Simulation summary

According to GGA-PBEsol, TiMo2Si3C6 (P3m1) has a ΔH_f of 0.0 eV atom⁻¹. At the r²SCAN level, Hg8S6TeSe (Pm) shows a mean atomic volume of 28 A^3/atom. According to PBEsol+DMFT, V2FeIr9 (P4/mmm) (remark: not the ground state) has a calculated bandgap energy of 0.0 eV. According to vdW-DF3-opt2, gray As (R-3m) (-2% strain applied along the [1-100] axis) has a mean atomic volume of 22 A^3/atom. Experiment gives unstrained As (R-3m) a volume of 21.30 Å³/atom (4 K, diffraction). At the LDA level, Pt2Co3 (P-3m1) shows a DOS within ~0.2 eV of E_F of 1.618 states/eV per atom, a spin polarisation near the Fermi level of -69.06 % and a maximum spin magnetic moment on a single atom of 1.852 μB. According to DD-RSH-CAM, C4H6Cl10Si4 (P-1) (at p = 4 GPa) has a calculated minimum direct energy gap of 8.013 eV. At the HSE level, MnFePtNi5 (Amm2) (+1% strain applied along the [100] axis) shows a calculated bandgap energy of 0.0 eV. According to WC, MgCdZnSe3 (P6_3mc) (at p = 1.5 GPa) has a calculated minimum direct energy gap of 0.985 eV.